With PET-OMAD-S (machine-learned potential), we obtain for Cd₃SSeTe (Imm2, no. 44) a formation enthalpy of -0.5 eV atom⁻¹.

With GGA-PBE, we obtain for Ni<sub>3</sub>AuInBi (P3m1) (remark: doubtful: it includes the strain energy of another functional's geometry) a formation enthalpy of 0.1 eV atom⁻¹.

With rev-vdW-DF2, we obtain for IrOS (P3m1) a softest optical mode frequency at q = 0 (negative if unstable) of 291.6 cm-1.

In the lab, unstrained TiRh (P4/mmm) shows a volume of 14.95 Å³/atom (diffraction). Calculations on tetragonal TiRh ((110) in-plane biaxial strain of -2%) with revTPSS yield an atomic volume of 14 Å^3/atom.

Calculations on YCo<sub>4</sub>Al<sub>4</sub>Sn<sub>4</sub> (I4/mmm) with GGA-PBE yield a magnetic moment of 0.0 μB/atom.

With GGA-PBE, we obtain for TiGe<sub>2</sub>O<sub>6</sub> (C222) (cell parameters taken from TiSi<sub>2</sub>O<sub>6</sub>) (remark: doubtful; without LO-TO splitting) a top zone-centre optical mode of 1069 cm-1.

Calculations on PbSnSe<sub>3</sub> (R3m) with DFT-LDA yield a B<sub>0</sub> of 44 GPa.

With GGA-PBEsol, we obtain for hexagonal erbium disilicide a magnetic moment of 0.8 μB/atom.

Experimentally, unstrained BaZrO3 (cubic perovskite, Pm-3m) has a band gap of 4.8 eV (powder, UV-visible spectroscopy). With HSE06@PBE, we obtain for cubic barium zirconium oxide ((001) in-plane biaxial strain of +3%) a theoretical electronic band gap of 4.7 eV.

With GGA-PBEsol, we obtain for Al<sub>2</sub>NP (R3m) (uniaxial [1-100] strain of +1%, laterally clamped) a softest optical mode frequency at q = 0 (negative if unstable) of 148.7 cm-1.

With r²SCAN, we obtain for B8 baria ((0001) in-plane biaxial strain of +0.5%) an atomic volume of 21 Å^3/atom.

With GGA-PBEsol, we obtain for In<sub>3</sub>AlP<sub>2</sub>As<sub>2</sub> (Cm) (+2% (001) biaxial strain, out-of-plane dimension fixed) a m<sub>e</sub>* of 0.03 m₀.

In the lab, CdTe (F-43m) shows a volume of 34.01 Å³/atom (diffraction). With PW91, we obtain for cubic cadmium(II) telluride an atomic volume of 36 Å^3/atom.

Calculations on L11 NiCu (P = 3 GPa) with EAM (force field) (remark: without LO-TO splitting) yield a top zone-centre optical mode of 297 cm-1.

Experiment gives KAg3Se2 (C2/m) a = 16.61, b = 4.384, c = 8.759 Å (crystal structure determination, on the paper's own axes). With GGA-PBEsol, we obtain for KAg3Se2 (C2/m) (+1.6% biaxial strain in the (010) plane) a cell length a of 16.54 Å, a b of 4.250 Å, a cell length c of 8.857 Å, a density of 6.116 g/cm³, a mean nearest-neighbour distance of 2.739 Å and a shortest Se nearest-neighbour distance of 2.589 Å.

With GGA-PBEsol, we obtain for ZnSiN2 (P3m1) an elastic modulus C<sub>13</sub> of 91.33 GPa, an elastic modulus C<sub>33</sub> of 401.7 GPa and an elastic modulus C<sub>44</sub> of 73.35 GPa.